DFT results

formula	symmetry	method	remark	cell volume per atom [Å³ per atom]	experimental value
CuPt-ordered InGaP2	R3m	PET-OMAD-S+D3(BJ) (machine-learned potential)	-	22.1	-
cubic ordered LaMg0.25Zn0.75	Im-3m, no. 229	DFT (r2SCAN)	-	27.5	-
monoclinic TaAsP	P2/m, no. 10	SevenNet-l3i5 (machine-learned potential)	-	17.2	-
rhombohedral ordered Mg0.5Hg0.5Se	R3m, no. 160	PET-OMat-S (machine-learned potential)	-	28.8	-
beta-cristobalite SiO2	I-42d	non-SCC DFTB (tight binding)	-	14.1	SiO2 (P3121): volume 12.56 Å³/atom (diffraction)
monoclinic PbBi	P21/m, no. 11	PET-OMAD-S (machine-learned potential)	doubtful	31.1	-
monoclinic ordered CdTe0.375Se0.625	Cm, no. 8	bond-order (force field)	-	29.8	-
monoclinic In4Sn	C2/m, no. 12	DFT (PBE)	-	27.1	-
orthorhombic CoNiB2	Amm2, no. 38	PET-OMat-S (machine-learned potential)	-	7.9	-
orthorhombic CdSb	Pbca, no. 61	MACE-MPA-0 (machine-learned potential)	-	30.3	volume 28.46 Å³/atom (diffraction)
rhombohedral Ti3HfCN3	R3m, no. 160	DFT (PBE)	-	10.3	-
hexagonal WN	P63mc, no. 186	DFT (PBEsol)	-	11.6	WN (P-6m2): volume 10.23 Å³/atom (diffraction)